Computed values

According to CHGNet 0.3.0 (machine-learned potential), Fe2SnSi (space group P-6m2) has a mean atomic volume of 15.1 Å³/atom.
According to PET-MAD-S 1.6 (machine-learned potential), AlTi (space group P4/nmm) (ε_[110] = +2%, uniaxial) (remark: doubtful: it relaxed to a cell whose proportions differ from the given one's by over 8%) has a mean atomic volume of 16.6 Å³/atom.
In experiments on ZrO2 (P42/nmc), the volume is 11.16 Å³/atom (diffraction). At the r²SCAN level, ZrO2 (space group P42/nmc) shows a mean atomic volume of 11.3 Å³/atom.
At the PET-MAD-S 1.6 (machine-learned potential) level, InGaSb2 (space group P3m1) shows a mean atomic volume of 32.0 Å³/atom.
In the lab, ZnO (P63mc) shows a volume of 11.90 Å³/atom (293 K, diffraction). According to rigid-ion Morse (force field), ZnO (space group P4_2/mnm) has a mean atomic volume of 12.1 Å³/atom.
According to vdW-DF-cx, WTeO6 (space group P4/mmm) (pressure: 3 GPa) has a mean atomic volume of 13.5 Å³/atom.
At the LDA level, Pb3CdSeTe3 (space group Pmmm) (-2.4% uniaxial strain along [010]) shows a mean atomic volume of 28.8 Å³/atom.
Experimentally, VPbO3 (P4mm) has a volume of 13.49 Å³/atom (293 K, diffraction). According to GGA-PBE, cubic VPbO3 (space group Pm-3m) (collinear AFM, moments changing sign from one (111) plane to the next) has a mean atomic volume of 11.8 Å³/atom.
According to GGA-PBEsol, AlGaIn2N4 (space group Pc) (biaxially strained by +0.8% in the (001) plane) has a mean atomic volume of 13.1 Å³/atom.
According to MACE-MPA-0 (machine-learned potential), Sn2SrCaO6 (space group Pmm2) has a mean atomic volume of 13.8 Å³/atom.
According to GGA-PBEsol, Al2Ga2La3Cl (space group Cm) has a mean atomic volume of 23.6 Å³/atom.
At the MACE-MPA-0 (machine-learned potential) level, TiZr2HfSi4 (space group Pm) (biaxially strained by +0.8% in the (100) plane) shows a mean atomic volume of 17.0 Å³/atom.
At the LDA level, LuScO3 (space group P3m1) (biaxially strained by +2.4% in the (0001) plane) shows a mean atomic volume of 11.5 Å³/atom.
According to GGA-PBE, ScNbSi2 (space group Pmc21) (-1% biaxial strain in the (001) plane) has a mean atomic volume of 16.2 Å³/atom.
At the PET-OMAD-S (machine-learned potential) level, cubic RbCdF3 (space group Pm-3m) shows a mean atomic volume of 17.2 Å³/atom.
As measured, SiO2 (P3121) has a volume of 12.58 Å³/atom (diffraction). At the GGA-PBEsol level, quartz (SiO2) (space group P3_121) shows a mean atomic volume of 12.8 Å³/atom.
According to GGA-PBEsol, VW2CN2 (space group P3m1) has a mean atomic volume of 9.7 Å³/atom.
At the PBE+U level, Ni2Cu3MnO6 (space group P-3m1) shows a mean atomic volume of 11.5 Å³/atom.
According to GGA-PBEsol, Pb2SrBaO6 (space group Pmma) (ordered Pmma structure with 33% unlike-atom pairs) has a mean atomic volume of 15.2 Å³/atom.
At the PET-OMAD-S (machine-learned potential) level, Rb2Au2Hf2PN3 (space group Fmm2) shows a mean atomic volume of 24.6 Å³/atom.
Experiment gives unstrained PbCu2O2 (C2/c) a volume of 15.08 Å³/atom (diffraction). At the r²SCAN level, PbCu2O2 (space group C2/c) (biaxially strained by -0.75% in the (010) plane) shows a mean atomic volume of 15.0 Å³/atom.
According to GGA-PBEsol, TiZrPb2O6 (space group P4/mmm) has a mean atomic volume of 13.2 Å³/atom.
At the PET-OMat-S (machine-learned potential) level, NiPdFe2 (space group Pmm2) shows a mean atomic volume of 12.6 Å³/atom.
At the r²SCAN level, Bi2In2Co3 (space group C2/m) shows a mean atomic volume of 19.6 Å³/atom.